formula, symmetry, system, functional, result, lab value
disilicon dinitride oxide (Si2N2O), Cmc21, -1.2% biaxial strain in the (010) plane, mBJ, electron effective mass 0.48 electron masses, -
ordered In0.5Ga1.5O3, R3, -1.5% uniaxial strain along [0001], PBEsol, mean transverse strain 0.357 %, -
wurtzite magnesium telluride, -, +1.6% uniaxial strain along [0001], PBE, computed band gap 2.3 eV, "unstrained MgTe (β, wurtzite, P63mc): band gap = 3.49 eV (direct)"
elemental manganese (Mn), I4/mmm, -, PBE, volume 11 Å³ per atom, "Mn (I-43m): volume = 12.21 Å³/atom (298 K, diffraction)"
CdZn3S3Se, Cm, -, PBE, formation energy -0.7 eV per atom, -
ordered SnTe0.5S0.5, P4/mmm, -, PBE, computed band gap 0.0 eV, -
CoFe, P21/m, -, MACE-MPA-0 (machine-learned potential), formation energy 0.0 eV per atom, -
ordered Zr0.5Ti0.5N, R-3m, -, LDA, density of states within about 0.2 eV of the Fermi level 0.389 states/eV per atom; mean Fermi velocity 6.747 10⁵ m/s, -
ordered Sn0.125Si0.375Ge0.5, P-4m2, +1.6% uniaxial strain along [001], GFN1-xTB (tight binding), volume 24 Å³ per atom, -
Ti2Ni2AlSb, R3m, -1.6% biaxial strain in the (0001) plane, PBEsol, volume 16 Å³ per atom, -
Sr2HfSnO6, P4/mmm, -, SevenNet-0 (machine-learned potential), formation energy -2.8 eV per atom, -
InGa5P6, Cm, +3% biaxial strain in the (001) plane, r²SCAN+D3(BJ)-ATM, computed smallest direct gap 1.392 eV, -
perovskite caesium cadmium fluoride, -, +2% uniaxial strain along [110], PBE, volume 19 Å³ per atom, -
BaPbZr2O6, Pmm2, -, vdW-DF, formation energy -3.1 eV per atom, -
platinum ditelluride (PtTe2), -, 2D sheet, HSE06, electron affinity 3.9 eV, -
Pb3Zr2O7, I4/mmm, -, r²SCAN+rVV10, electron effective mass 0.42 electron masses, -
NaThCuS3, Cmcm, -, PBEsol, shear modulus (Hill average) 18.18 GPa; Young's modulus (Hill average) 47.07 GPa; Poisson's ratio (Hill average) 0.295; longitudinal speed of sound in a polycrystal 3.454 km/s; transverse speed of sound in a polycrystal 1.863 km/s, -
HfZrS4, -, "sheet, +1.5% biaxial strain in its plane", r2SCAN, electron affinity 5.1 eV, -
Ti3CoPd2Ge3, Amm2, +1% uniaxial strain along [100], MACE-MPA-0 (machine-learned potential), volume 15 Å³ per atom, -
Fe3Ni3Se8, C2/m, -, MACE-MPA-0 (machine-learned potential), shear modulus (Hill average) 29.72 GPa; Young's modulus (Hill average) 77.11 GPa, -
Ca5As3H, P63/mcm, +2% biaxial strain in the (0001) plane, PBEsol, strain normal to the (0001) plane -1.149 %, -
yttrium monoaluminate (YAlO3), R3, -, MACE-MPA-0 (machine-learned potential), elastic constant C44 47.44 GPa, -
TiWCN, R3m, -, MS2, formation energy -0.7 eV per atom, -
low-temperature lithium orthoarsenate, -, +1.2% uniaxial strain along [001], LDA, hole mass (harmonic mean over directions) 2.857 m_e, -